Calculated properties

Compound	Symmetry	experimental value	Theory	Result
orthorhombic CaPtIn₂	#63	band gap = 0 eV (metallic, no gap)	r2SCAN	calculated band gap 0.00 eV
orthorhombic CaPt₃Al₅	#63	-	r2SCAN	ωp 4.42 eV; rms electron group velocity at EF 6.14 ×10⁵ m/s; λ × ρ0 17.0 ×10⁻¹⁶ Ω m²; lowest plasma frequency ωp 2.68 eV; Drude plasma energy (maximum over directions) 5.56 eV; ρ0λ along the best axis 11.7 ×10⁻¹⁶ Ω m²